DFT results

We ran MACE-MPA-0 (machine-learned potential) on zinc blende cadmium selenide in F-43m (-2.4% uniaxial strain along [001]) and found that its cell volume per atom is 30 Å³/atom. When unstrained CdSe (P63mc) is measured, the volume is 28.05 Å³/atom (diffraction).

We ran r²SCAN on Zn4S3Se in P-43m and found that its cell volume per atom is 20 Å³/atom.

We ran PBEsol on TaW3 in Pm-3m and found that its cell volume per atom is 17 Å³/atom.

We ran PBEsol on rock salt titanium mononitride in Fm-3m and found that its cell volume per atom is 9 Å³/atom. In experiments on it, the volume is 9.49 Å³/atom (diffraction).

We ran PBEsol on AuAl3 in P63/mmc and found that its cell volume per atom is 18 Å³/atom.

When Nb2TiC3 in P-3m1 is calculated with PBEsol, the cell volume per atom is 11 Å³/atom.

When NiCuAl3 in P3m1 is calculated with EAM (force field), the cell volume per atom is 16 Å³/atom.

We ran MACE-MPA-0 (machine-learned potential) on rhombohedral antimony in R-3m (+1% uniaxial strain along [1-100]) (remark: doubtful: it relaxed to a cell whose proportions differ from the given one's by over 8%) and found that its cell volume per atom is 32 Å³/atom. When unstrained Sb (R-3m) is measured, the volume is 30.21 Å³/atom (299 K, diffraction).

When cubic lithium antimonide (-0.8% uniaxial strain along [110]) is calculated with PBEsol, the cell volume per atom is 17 Å³/atom. Experiment gives unstrained Li3Sb (Fm-3m) a volume of 17.75 Å³/atom (diffraction).

When ceria (CeO2) in Fm-3m (+1.5% biaxial strain in the (001) plane) is calculated with MS2, the cell volume per atom is 14 Å³/atom. Measurements on unstrained CeO2 (Fm-3m) find a volume of 13.20 Å³/atom (diffraction).

When KLiTe in P4/nmm (at 1 GPa) is calculated with PBEsol, the cell volume per atom is 28 Å³/atom. Experiment gives KLiTe (P4/nmm) at ambient pressure a volume of 30.12 Å³/atom (diffraction).

We ran PBEsol on zinc-blende GaAs in F-43m and found that its cell volume per atom is 23 Å³/atom. Experiment gives it a volume of 22.59 Å³/atom (diffraction).

When Zn2SSe in P-4m2 is calculated with PBE, the cell volume per atom is 22 Å³/atom.

We ran PBEsol on TiZr2N3 in P-3m1 and found that its cell volume per atom is 11 Å³/atom.

When Ti2TaC3 in P-3m1 is calculated with PBEsol, the cell volume per atom is 10 Å³/atom.

We ran LDA on antifluorite disodium oxide and found that its cell volume per atom is 13 Å³/atom. In experiments on it, the volume is 14.25 Å³/atom (diffraction).

We ran PBEsol on A15 V3Au and found that its cell volume per atom is 14 Å³/atom. In experiments on V3Au (Pm-3m), the volume is 15.57 Å³/atom (diffraction).

When rock salt barium sulphide (-2% biaxial strain in the (001) plane) is calculated with PET-OMAD-S (machine-learned potential), the cell volume per atom is 31 Å³/atom. Experimentally, unstrained BaS (Fm-3m) has a volume of 32.58 Å³/atom (diffraction).

When AlB2N3 in I-4m2 (+0.8% biaxial strain in the (001) plane) is calculated with MACE-MPA-0+D3(BJ) (machine-learned potential), the cell volume per atom is 7 Å³/atom.

When zinc blende cadmium sulphide in F-43m (+2.4% biaxial strain in the (001) plane) is calculated with Stillinger-Weber (force field), the cell volume per atom is 26 Å³/atom. Experiment gives unstrained CdS (F-43m) a volume of 24.81 Å³/atom (diffraction).

We ran optB88-vdW on wurtzite silicon carbide (at 20 GPa) and found that its cell volume per atom is 10 Å³/atom. Experiment gives SiC (P63mc) at ambient pressure a volume of 10.34 Å³/atom (diffraction).

We ran LDA on LiPtIn2 in Fm-3m and found that its cell volume per atom is 17 Å³/atom.

We ran PBE on AlIn3P4 in P-43m and found that its cell volume per atom is 25 Å³/atom.

When NiCuAl in Imm2 is calculated with PBEsol, the cell volume per atom is 12 Å³/atom.

We ran PBEsol on WRuN in R3m and found that its cell volume per atom is 11 Å³/atom.

We ran optB88-vdW on beryllium in P6_3/mmc (-1.2% uniaxial strain along [0001]) and found that its cell volume per atom is 8 Å³/atom. Experimentally, unstrained Be (P63/mmc) has a volume of 8.11 Å³/atom (diffraction).

We ran PBEsol on GaAl2P2Sb in P3m1 (+3% uniaxial strain along [0001]) and found that its cell volume per atom is 23 Å³/atom.

When WC-type molybdenum phosphide is calculated with PET-OMAD-S (machine-learned potential), the cell volume per atom is 14 Å³/atom. As measured, MoP (P-6m2) has a volume of 14.35 Å³/atom (diffraction).

When TiLi2Al in Fm-3m is calculated with optB88-vdW, the cell volume per atom is 15 Å³/atom.

When fcc Ca in Fm-3m (at 2 GPa) is calculated with optB88-vdW, the cell volume per atom is 37 Å³/atom. Measurements on Ca (Fm-3m) at ambient pressure find a volume of 43.34 Å³/atom (diffraction).

We ran PBEsol on lithium nitrate in R-3c (+0.8% biaxial strain in the (0001) plane) and found that its cell volume per atom is 10 Å³/atom.

We ran LDA on YRh2 in Fd-3m and found that its cell volume per atom is 17 Å³/atom. When it is measured, the volume is 17.49 Å³/atom (diffraction).